Ta6O in C2/m, pressure: 15 GPa
functional: r2SCAN
density of states within about 0.2 eV of the Fermi energy: 0.466 states/eV per atom

CaAuP in Amm2
functional: PBEsol
average volume per atom: 21 Å3/atom
measured: CaAuP (P63/mmc): volume = 20.47 Å³/atom (diffraction)

Sr2AgAuCo2Si4 in C222
functional: PBEsol
remark: without LO-TO splitting
highest phonon wavenumber at q = 0 (without LO–TO splitting): 353 cm-1

MgNi2Al in P4/mmm
functional: MACE-MPA-0 (machine-learned potential)
lowest zone-centre optic mode frequency (negative when imaginary): 142.7 cm-1

Cd2ZnSeTe2 in Cmc21
functional: r2SCAN
average electron effective mass: 0.10 m_0

Hf2ZrN2 in R3m
functional: r2SCAN
density of states within about 0.2 eV of the Fermi energy: 0.612 states/eV per atom
isotropically averaged Drude plasma energy: 3.187 eV
intraband plasma energy for polarisation parallel to the basal plane: 2.891 eV
c-axis Drude plasma frequency: 3.709 eV
directionally averaged resistivity–mean free path product: 17.15 10⁻¹⁶ Ω m²
in-plane ρλ product: 21.86 10⁻¹⁶ Ω m²

Sc2InAlN4 in P3m1, pressure: 4 GPa
functional: r2SCAN
remark: doubtful: the cell's symmetry or starting geometry may have kept it from a lower structure
lowest zone-centre optic mode frequency (negative when imaginary): 86.56 cm-1
mean κ_lat (T = 300 K): 36.02 W/mK
κ_ph(300 K) perpendicular to the c axis: 43.10 W/mK
phonon thermal conductivity along the c-axis at room temperature: 21.87 W/mK
κ_l,avg (300 K, no isotope scattering): 36.08 W/mK

CoPd5 in P-62m
functional: TM
density of states within about 0.2 eV of the Fermi energy: 1.204 states/eV per atom
spin polarization ratio near the Fermi energy: -66.40 %
maximum local spin moment: 2.262 μ_B